Computed values

formula & symmetry & system & theory & remark & theoretical minimum direct band gap [eV] & measured \\
\hline
willemite-II Si3N4 & I-43d & - & hybrid DFT (HSE06) & - & 5.723 & Si3N4 (cubic spinel, Fd-3m): band gap = 4.8 eV (powder, soft X-ray absorption and emission spectroscopy) \\
BiRbO₂ & R3̄m & - & GW (G0W0 from PBE) & - & 2.328 & - \\
tetragonal TiPbO₃ & - & - & PBEsol+U & - & 2.412 & - \\
Ti₂SnO₆ & C2 & +1.5% equibiaxial strain in (001) & B3LYP+D3(BJ)-ATM & - & 5.564 & - \\
WSnO₅ & Cm & +1.5% equibiaxial strain in (001) & DFT (LDA) & - & 2.151 & - \\
AlLuSc₂O₆ & R3 & - & hybrid DFT (HSE06) & - & 6.368 & - \\
wurtzite GaN & P63mc & -0.5% biaxial strain in the (0001) plane & PBEsol+D3(BJ) & - & 1.984 & unstrained GaN (P63mc): band gap = 3.5 eV (bulk) \\
BeCdHgSe3 & P3m1 & - & DFT (PBEsol) & - & 0.208 & - \\
cuprite (Cu₂O) & - & biaxially strained by +3% in the (111) plane, cell otherwise fixed & PBE0 & - & 2.564 & unstrained Cu2O (cuprite, Pn-3m): band gap = 2.17 eV \\
orthorhombic ZnSiN₂ & Pna2₁ & uniaxial [100] strain of +0.5% & HSE06@PBE & - & 5.208 & - \\
Ge₂SiN₄ & Cc & - & DFT (PBE) & - & 2.462 & - \\
AlY₂Sc₂N₅ & C2/m & - & mBJ & - & 1.990 & - \\
Al₃BN₄ & P3m1 & - & GW (G0W0 from PBE) & - & 6.089 & - \\
ordered Sn₀.₅Si₀.₅O₂ & Pc & +3% axial strain along [010] at fixed cross-section & DFT (r2SCAN) & - & 3.948 & - \\
VTaO₅ & Pm & using the TaNbO₅ cell parameters & DFT (PBE) & - & 0.981 & - \\
B2 RbCl & - & biaxially strained by +2.4% in the (110) plane, cell otherwise fixed & rSCAN & - & 5.602 & unstrained RbCl (Fm-3m): band gap = 8.29 eV \\
W₂GaCuO₈ & C2/c & +1% equibiaxial strain in (100) & WC & - & 0.929 & - \\
rutile SnO2 & P42/mnm & +0.75% uniaxial strain along [001] & HSE06@PBE & - & 2.288 & unstrained SnO2 (rutile, P42/mnm): band gap = 3.8 eV (powder, UV-vis-NIR diffuse reflectance) \\
NaBiS2 & P-6m2 & on the lattice of InBiS2 & hybrid DFT (HSE06) & - & 1.923 & NaBiS2 (alloy, Fm-3m): band gap = 1.4 eV (nanostructure, optical absorption) \\
cubic CsGeCl₃ & - & - & DFT (PBE) & - & 1.066 & - \\
InGaPAs & Pmm2 & - & HSE03 & - & 0.984 & - \\
SnCdMg₂Se₄ & Pmm2 & - & vdW-DF & doubtful: the gap is so narrow that the bands may be crossed or inverted & 0.078 & - \\
ordered Na₀.₇₅Li₀.₂₅S & P6̄m2 & uniaxial [0001] strain of -2% & HSE06@PBE & - & 2.320 & - \\
SnTl₂Cl₆ & Fm3̄m & biaxially strained by +1.6% in the (110) plane, cell otherwise fixed & HSE06@PBE & - & 3.781 & - \\
ordered InAl₀.₅Ga₀.₅S₃ & Cm & - & HSE06@PBE & - & 2.213 & - \\
ordered Sn₀.₅Ge₀.₅O₂ & Cmmm & - & HSE06@PBE & - & 2.761 & - \\
orthorhombic SnZnN₂ & Pna2₁ & - & revPBE+D3(BJ) & - & 0.342 & - \\
lead-tin yellow type I (SnPb₂O₄) & P4₂/mbc & at 2 gigapascals & DFT (PBE) & - & 2.193 & - \\
ordered W₀.₂₅Mo₀.₇₅S₀.₇₅Se₁.₂₅ & P3m1 & - & HSE06@PBE & - & 2.077 & - \\
inverse trirutile WCr₂O₆ & - & spins antiparallel between neighbouring (100) planes & DFT (r2SCAN) & - & 0.619 & - \\
Li2BiNbO6 & R3 & -1% biaxial strain in the (0001) plane & DFT (PBEsol) & - & 1.699 & - \\
rock salt SrO & - & at 20 gigapascals & B3LYP & - & 5.150 & SrO (NaCl structure, Fm-3m) at ambient pressure: smallest direct gap = 5.79 eV (2 K, at X) \\